HSE06 hybrid DFT gives HfTaN (#65) (remark: without LO-TO splitting) an ω_max(Γ) of 589 1/cm.

GGA-PBEsol predicts that CuBiHfS₄ (#74) (remark: without LO-TO splitting) has an ω_max(Γ) of 347 1/cm.

PET-OMAD-S (machine-learned potential) predicts that ScYN2 (P2/m) (remark: without LO-TO splitting) has an ω_max(Γ) of 637 1/cm.

rVV10 predicts that WMo2S2Se4 (Cm) (remark: without LO-TO splitting) has an ω_max(Γ) of 386 1/cm.

r2SCAN meta-GGA gives AgGaGeSe₄ (#82) (remark: without LO-TO splitting) an ω_max(Γ) of 274 1/cm.

HSE06 hybrid DFT gives ScIr₃ (#221) (cell parameters taken from TiIr₃) (remark: without LO-TO splitting) an ω_max(Γ) of 292 1/cm.

r2SCAN meta-GGA gives anticotunnite Li₂O (biaxial ε_∥ = +2.4%, (001) plane) (remark: without LO-TO splitting) an ω_max(Γ) of 672 1/cm. Measurements on unstrained Li2O (antifluorite, Fm-3m) find a highest zone-centre phonon of 520 cm⁻¹ (powder, Raman spectroscopy).

HSE06+D3 predicts that Hf₂TiS₆ (#164) (+2% biaxial strain in (0001), no Poisson relaxation) (remark: without LO-TO splitting) has an ω_max(Γ) of 355 1/cm.

GGA-PBEsol gives FrRb₃Br₄ (#65) (remark: without LO-TO splitting) an ω_max(Γ) of 92 1/cm.

HSE06 hybrid DFT predicts that Na₆AgAuO₂ (#187) (remark: without LO-TO splitting) has an ω_max(Γ) of 510 1/cm.

r2SCAN meta-GGA predicts that Sc₂CS (#160) (biaxial ε_∥ = +2%, (0001) plane) (remark: without LO-TO splitting) has an ω_max(Γ) of 527 1/cm.

GGA-PBEsol predicts that Ba2CdF6 (Immm) (remark: without LO-TO splitting) has an ω_max(Γ) of 343 1/cm.

GGA-PBEsol gives SrMgInAl₂ (#44) (remark: without LO-TO splitting) an ω_max(Γ) of 306 1/cm.

SevenNet-l3i5 (machine-learned potential) predicts that Ni2CoGa (F-43m) (remark: without LO-TO splitting) has an ω_max(Γ) of 251 1/cm.

vdW-DF2 predicts that KHBr2 (R-3m) (remark: doubtful: it relaxed to a cell whose proportions differ from the given one's by over 8%; without LO-TO splitting) has an ω_max(Γ) of 754 1/cm.

GGA-PBEsol gives La₆Cu₃Ni (#38) (+0.5% [010] uniaxial strain) (remark: without LO-TO splitting) an ω_max(Γ) of 127 1/cm.